{"formula": "Hf2PSe2", "sg": "R-3m", "xc": "BEEF-vdW", "remark": "without LO-TO splitting", "top zone-centre optical mode [cm-1]": 365}
{"formula": "ZnPb3S3Se", "sg": "R3m", "xc": "optB86b-vdW", "formation energy per atom [eV/atom]": -0.60}
{"formula": "Zn3Al2O6", "sg": "R3m", "xc": "DFT-r2SCAN", "calculated band gap Eg [eV]": 2.23}
{"formula": "Ba2Sr4Se3Te3", "sg": "C2/m", "xc": "DFT-PBEsol", "cell volume per atom [Å3/atom]": 34.7}
{"formula": "Pb5Se4Te", "sg": "R3m", "xc": "r²SCAN-L", "electron effective mass m* [mₑ]": 0.65}
{"formula": "CO2", "sg": "P42/mnm", "case": "at 4 GPa", "xc": "HSE06+D3", "remark": "doubtful: two programs disagree under rVV10", "calculated direct band gap [eV]": 9.254}
{"formula": "CdPb3Sn2Se4Te2", "sg": "C2", "xc": "DFT-HSE06", "hole eff. mass (directional harmonic avg.) [mₑ]": 0.139}
{"formula": "LiHTe", "sg": "Ama2", "xc": "r²SCAN+D4", "hole eff. mass (directional harmonic avg.) [mₑ]": 0.628}
{"formula": "HZO (HfZrO4)", "sg": "Pmn2_1", "case": "-1.5% uniaxial strain along [100]", "xc": "HSE06+BSE", "index of refraction at 589 nm (excitons included)": 2.423}
{"formula": "ScIn2N3", "sg": "P-3m1", "xc": "DFT-PBEsol", "hole eff. mass (directional harmonic avg.) [mₑ]": 0.404, "GH [GPa]": 109.9, "E_VRH [GPa]": 276.4, "c11 [GPa]": 364.6, "c12 [GPa]": 112.5}
{"formula": "CuBSe2", "sg": "C2/m", "xc": "DFT-HSE06", "calculated band gap Eg [eV]": 0.00}
{"formula": "CaAgLaGa", "sg": "F-43m", "xc": "DFT-PBEsol", "room-temperature resistivity [μΩ-cm]": 37.3}
{"formula": "Ga3AsSb2", "sg": "P3m1", "xc": "DFT-r2SCAN", "cell volume per atom [Å3/atom]": 26.8}
{"formula": "HfTiInAl", "sg": "P4mm", "xc": "WC+SOC", "electronic DOS in a window of about ±0.2 eV centered on the Fermi energy [states/eV per atom]": 0.847, "mean Fermi speed [10⁵ m/s]": 3.147}
{"formula": "rock-salt indium(III) arsenide", "case": "-1.5% uniaxial strain along [110]", "observed": "unstrained InAs (F-43m): band gap 0.36 eV", "xc": "optB88-vdW", "calculated band gap Eg [eV]": 0.00}
{"formula": "BeCdSi2As4", "sg": "I-4", "xc": "WC", "remark": "without LO-TO splitting", "top zone-centre optical mode [cm-1]": 479}